Calculated properties

Compound; Symmetry; Case; Method; Result; measured
AlN (aluminum nitride); F4̄3m; (110) plane strained biaxially by -0.8%; PBE+D3; atomic volume 10 Å^3/atom; unstrained AlN (P63mc): volume = 10.43 Å³/atom (diffraction)
beta-quartz silica; -; (0001) plane strained biaxially by -2.4%; r²SCAN; electron effective mass m* 0.52 mₑ; SiO2 (amorphous): electron mass = 0.5 m_e (film, tunnelling effective mass, thermally grown thin oxide, Fowler-Nordheim tunnelling)
Hf2ZrTiO8; Cm; +1.5% uniaxial strain along [001]; GGA-PBEsol; atomic volume 13 Å^3/atom; -
CoNiGeS₄; Cm; -; GGA-PBE; density of states N(E) averaged over approximately E_F ± 0.2 eV 0.458 states/eV per atom; -
WZ aluminum arsenide; -; -; GGA-PBE; computed E_gap 1.7 eV; AlAs (F-43m): band gap = 2.16 eV
HfSSe; P3m1; -; GW (G₀W₀@PBE); computed smallest direct gap 2.440 eV; -
MgZn5O6; P3m1; -2% uniaxial strain along [1-100]; PET-MAD-S 1.6 (machine-learned potential); "elastic strain energy 1.851 meV per atom; uniaxial stress (tension positive) -2.396 GPa"; -
Ti₂AgCu₃Al₂; Pm; -; GGA-PBE; "density of states N(E) averaged over approximately E_F ± 0.2 eV 0.774 states/eV per atom; spin polarization ratio near the Fermi energy 4.59 %; maximum atom-resolved spin moment 0.093 μB"; -
CoNiGeSi; P2₁; uniaxial [100] strain of -1.2%; GGA-PBE; "longest Co bond length in the first coordination shell 2.904 Å; average transverse strain 0.421 %"; -
SnSiO₄; Cmmm; (001) plane strained biaxially by +3%; HSE06@PBE; computed smallest direct gap 3.559 eV; -
LiFeTaO₄; P4₁22; -; PBE+U; E_f -2.7 eV atom⁻¹; -
wurtzite mercury selenide; P6₃mc; -; PET-OMAD-S (machine-learned potential); "G_VRH 12.65 GPa; polycrystalline Young's modulus (Hill) 34.96 GPa; second-order elastic constant C11 66.71 GPa; second-order elastic constant C12 44.53 GPa; second-order elastic constant C13 35.80 GPa; second-order elastic constant C33 79.04 GPa"; HgSe (F-43m): shear modulus = 14.8 GPa (isotropic average of measured elastic constants)
Al₅InWO₁₂; P1; (001) plane strained biaxially by +0.5%; GGA-PBEsol; computed smallest direct gap 2.938 eV; -
CuGaBTe4; I-4; -3% uniaxial strain along [001]; PET-OMAD-S (machine-learned potential); atomic volume 25 Å^3/atom; -
Cd₂FeGaO₅; Cc; -; PBE+U; maximum atom-resolved spin moment 4.260 μB; -
RuCoNi₂; C2/m; -; SevenNet-l3i5 (machine-learned potential); K_0 252 GPa; -
Sn₃As₄; Fd3̄m; -; GGA-PBE; E_f 0.1 eV atom⁻¹; -
SnHfO₄; F4̄3m; -; LDA; atomic volume 29 Å^3/atom; -
B2 cesium bromide; -; -; GGA-PBE; computed smallest direct gap 4.279 eV; band gap = 7.3 eV
LiRhZn2; Fm-3m; -; r²SCAN; "second-order elastic constant C44 81.85 GPa; Hill-averaged Poisson ratio 0.347"; -
KNaVF₆; F4̄3m; (001) plane strained biaxially by +2%; GGA-PBEsol; "mass density 2.626 g cm⁻³; mean nearest-neighbor separation 2.017 Å; d_min(Na–first shell) 2.232 Å; longest Na bond length in the first coordination shell 2.334 Å; strain perpendicular to the (001) plane -0.776 %"; -
Nb₂MoO₆; P4₂/mnm; -; r²SCAN; E_f -2.6 eV atom⁻¹; -
CoFe; Cmmm; uniaxial [001] strain of +1%; GGA-PBE; total magnetic moment per atom 2.1 μB per atom; unstrained CoFe (CuZn type, Pm-3m): saturation moment per atom = 2.35 μB (0 K, ordered state)
Hg₂STe; R3̄m; -; GGA-PBE; "mass density 9.189 g cm⁻³; mean nearest-neighbor separation 2.890 Å; cell length a 4.112 Å; lattice parameter c 20.76 Å; mean Hg-site bond distance (CN = 6) 2.941 Å"; -